compound; space group; system; functional; remark; theoretical energy gap [eV]; experiment
stannite CuZn₂GaS₄; -; -; AM05; -; 1.36; -
KNaAu₂Te₂; P3̄m1, No. 164; -; HSE06; -; 0.00; -
TaZrCrRu; P4mm, No. 99; -; r2SCAN; -; 0.00; -
Ag₂Cu₅; I4/mmm, No. 139; -; PBEsol; -; 0.00; -
WCu₂Ni; Pmmm, No. 47; at the lattice parameters of WPt₂Ni; HSEsol+SOC; -; 0.00; -
HfZrO₄; Pc, No. 7; -; LDA; -; 3.84; -
GaAlB2N4; Amm2; -; DD-PBE0; -; 4.73; -
RbAg3Te2; P-3m1; -; WC; doubtful: it relaxed to a cell whose proportions differ from the given one's by over 8%; 1.38; -
ScNb₃; P6₃/mmc, No. 194; -; LDA; -; 0.00; -
TiSnO₄; I4₁md, No. 109; -; HSE06; -; 3.46; -
Ca₄Si₂Se₇S; Pm, No. 6; +1.6% equibiaxial strain in (100); HSE06; -; 3.38; -
zinc-blende CdSe; F-43m; +1% uniaxial strain along [110]; PBEsol; -; 0.41; unstrained CdSe (zincblende, F-43m): band gap = 1.7 eV (300 K)
LaYBi₂; R3̄m, No. 166; -1% equibiaxial strain in (101̄0); HSE06; -; 0.00; -
CsScTe₂; P6₃/mmc, No. 194; -; DD-r²SCANH; -; 1.85; -
Zn₂Hg₂STe₃; R3m, No. 160; -; HSE06; -; 0.17; -
GaAl2N3; P3m1; -2% biaxial strain in the (0001) plane; mBJ; -; 4.12; GaAl2N3 (alloy, P63mc): band gap = 4.87 eV (film, optical transmittance and reflectance)
CsIO₃; R3m, No. 160; -; LDA; -; 2.39; band gap = 4.2 eV (powder)
B1 PbS; -; -; HSE06; -; 0.86; band gap = 0.41 eV (cubic, 298 K)
Au2InAl3; P-4m2; -; HSE06; -; 0.00; -
NbRu₂Ti; Fm3̄m, No. 225; -; r2SCAN; -; 0.00; -
Co₂PtNi; I4/mmm, No. 139; (100) biaxial strain, ε∥ = -3%, ε⊥ = 0; HISS; -; 0.00; -
YSc₃C₂S₂; P3m1, No. 156; -; HISS; doubtful; 0.78; -
La₃Ge; I4/mmm, No. 139; -; PBEsol; -; 0.00; -
Hg₃ZnSeTe₃; Pmm2, No. 25; +0.8% equibiaxial strain in (001); LDA; -; 0.00; -